Calculated properties

When GaAl2N3 (alloy, P63mc) is measured, the refractive index is 2.176 (film, in the basal plane, prism coupling at 632.8 nm). When GaAl2N3 (No. 71) (P = 4 GPa) is calculated with HSE06+BSE, the refractive index at λ = 589 nm from the Bethe–Salpeter equation is 2.421.

We ran EAM (force field) on TiPtAuAg (No. 119) (remark: without LO-TO splitting) and found that its highest-frequency Γ mode without LO–TO splitting is 228 1/cm.